V3Ag in Cmmm
functional: PET-OMAD-S (machine-learned potential)
remark: without LO-TO splitting
highest Γ-point phonon frequency: 249 1/cm

silver indium ditelluride in I-42d, tetragonal
functional: PBEsol
elastic stiffness constant C44: 20.20 GPa
Poisson's ratio (Voigt–Reuss–Hill average): 0.353
polycrystalline longitudinal sound velocity: 3.257 km/s
polycrystalline shear wave velocity: 1.552 km/s
θD^el: 162.0 K
expt.: longitudinal speed of sound 3.159 km/s (diamond-like, ceramic, ultrasonic resonance interference), transverse speed of sound 1.516 km/s (diamond-like, ceramic, ultrasonic resonance interference), Debye temperature 156 K (calorimetric, low-temperature heat capacity)

Sr2SeH2 in I4/mmm
functional: PBEsol
me*: 0.40 m_0

rock salt indium(II) selenide in Fm-3m, cubic, +1% axial strain in the [001] direction
functional: PBEsol
remark: without LO-TO splitting
highest Γ-point phonon frequency: 105 1/cm
expt.: unstrained InSe (gamma (layered), R3m): highest zone-centre phonon 227 cm⁻¹ (Raman)

CaInAlF6 in P312, trigonal
functional: PBEsol
ε(0): 12.1

Nb4Ru in R-3m, rhombohedral
functional: PBEsol
θD^el: 383.7 K
expt.: Nb0.8Ru0.2 (alloy, Im-3m): Debye temperature 330 K

AgTi4 in I4/mmm, tetragonal
functional: PBEsol
minimum optical phonon frequency ω_min at the Γ point (imaginary modes negative): 97.57 1/cm

In2AlP3 in Cm, monoclinic
functional: LDA
V/N: 19.8 A^3/atom

TaVIr6Al4 in I4/mmm, +2.4% uniaxial strain along [001]
functional: SevenNet-0 (machine-learned potential)
minimum optical phonon frequency ω_min at the Γ point (imaginary modes negative): 41.95 1/cm

fcc Ir in Fm-3m, -0.8% uniaxial strain along [110]
functional: r2SCAN
density of states N(E) averaged over approximately EF ± 0.2 eV: 0.872 states/eV per atom
Fermi-surface average of vF: 8.195 10⁵ m/s
direction-averaged Drude plasma frequency: 10.87 eV
direction-averaged ρλ: 3.706 10⁻¹⁶ Ω m²
ΔE vs. the undeformed cell: 1.766 meV per atom
axial stress under uniaxial loading (tensile positive): -5.117 GPa
expt.: Ir (Fm-3m): product of resistivity and mean free path 3.8 10⁻¹⁶ Ω m² (film, 295 K, by Fuchs' model, Fuchs-Sondheimer fit of resistivity against thickness)

W2IrRh in P4/mmm, tetragonal
functional: HSEsol
V/N: 14.3 A^3/atom

YTiAu2Ge2 in P3m1, trigonal
functional: r2SCAN
density of states N(E) averaged over approximately EF ± 0.2 eV: 0.346 states/eV per atom
spin polarisation in the vicinity of the Fermi level: 75.83 %
maximum spin magnetic moment on a single atom: 1.009 Bohr magnetons

V6Mo3AlZn2 in Immm
functional: r2SCAN
V/N: 14.0 A^3/atom

CsRbAuI in F-43m
functional: OFR2
computed min. direct gap: 3.260 eV

NbIrIn in P-62m, hexagonal
functional: PBEsol
minimum optical phonon frequency ω_min at the Γ point (imaginary modes negative): 75.47 1/cm
e-ph resistivity at 300 K (I ∥ ab): 63.61 micro-ohm cm
phonon-limited resistivity along the c axis at 300 K: 37.53 micro-ohm cm
electron-phonon coupling constant λ: 0.445
electronic MFP λe (T = 300 K): 5.610 nm

rhombohedral lithium metaniobate in R3c, rhombohedral, +1% biaxial strain parallel to (11-20)
functional: WC
remark: without LO-TO splitting
highest Γ-point phonon frequency: 867 1/cm
expt.: unstrained LiNbO3 (R-3): highest zone-centre phonon 738 cm⁻¹ (powder, Raman scattering)

TiRu4Pt in F-43m, cubic, constrained to the TiCo4Pt lattice
functional: PBEsol
remark: without LO-TO splitting
highest Γ-point phonon frequency: 532 1/cm

CaAl2S4 in R-3m
functional: rVV10
harmonic mean of the directional hole effective masses: 0.816 m_0
GH: 20.51 GPa
Hill Young's modulus EH: 52.75 GPa
elastic stiffness constant C11: 92.42 GPa
elastic stiffness constant C12: 36.86 GPa

Al3PAs2 in P3m1, trigonal, +2% axial strain in the [1-100] direction
functional: HSE06
computed min. direct gap: 2.859 eV

Ge7STe6 in R-3m, rhombohedral
functional: r2SCAN
remark: doubtful: the gap is so narrow that the bands may be crossed or inverted
computed energy gap: 0.12 eV

MgBe2ZnS4 in P-42m
functional: PBEsol
ε(0): 8.0

InAl3N4 in P3m1, at 8 GPa
functional: PBEsol
remark: without LO-TO splitting
highest Γ-point phonon frequency: 846 1/cm

SrMg3S4 in Cmmm, orthorhombic
functional: LDA
remark: doubtful: it includes the strain energy of another functional's geometry
ΔHf: -1.70 eV atom⁻¹

ordered Rb0.5K0.5LiTe in P4mm, tetragonal
functional: PBEsol
ΔHf: -1.06 eV atom⁻¹